According to PET-OMat-S (machine-learned potential), trigonal ordered Na0.75Li0.25S in P3m1 (under biaxial strain of +1% in the (0001) plane) has an atomic volume of 21.6 A^3/atom.
At the PBE level, orthorhombic SnTiBa2O6 in Pmm2 shows an atomic volume of 14.0 A^3/atom.
According to AM05, tetragonal HgKNaTe2 in P-4m2 (remark: doubtful: it relaxed to a cell whose proportions differ from the given one's by over 8%) has an atomic volume of 35.9 A^3/atom.
At the Stillinger-Weber (force field) level, tetragonal ordered Hg0.8Zn0.2Se in I-4m2 shows an atomic volume of 27.0 A^3/atom.
At the PBE level, rhombohedral Zn3Cd2Mg2S7 in R3m shows an atomic volume of 22.7 A^3/atom.
At the SevenNet-l3i5 (machine-learned potential) level, tetragonal HfAl2SrO6 in P4/mmm shows an atomic volume of 10.2 A^3/atom.
According to PBE, GeY2S4 in I-4m2 (+2.25% uniaxial strain along [001]) has an atomic volume of 24.2 A^3/atom.
According to PBEsol, tetragonal Sn2Zr3Ca3C2 in P-4m2 has an atomic volume of 20.6 A^3/atom.
According to PET-MAD-S 1.6 (machine-learned potential), monoclinic Cd5ZnSe5Te in Cm has an atomic volume of 28.7 A^3/atom.
According to LDA, orthorhombic ordered Mg0.5Cd0.5F2 in Cmmm (under biaxial strain of +1.5% in the (010) plane) has an atomic volume of 13.0 A^3/atom.
According to PET-MAD-S 1.6 (machine-learned potential), tetragonal ruthenium(IV) oxide (RuO2) in P42/mnm (P = 4.5 GPa) has an atomic volume of 10.2 A^3/atom. In experiments on RuO2 (P42/mnm) at ambient pressure, the volume is 10.46 Å³/atom (diffraction).
According to GFN1-xTB (tight binding), Ga4AsN3 in P-43m has an atomic volume of 15.2 A^3/atom.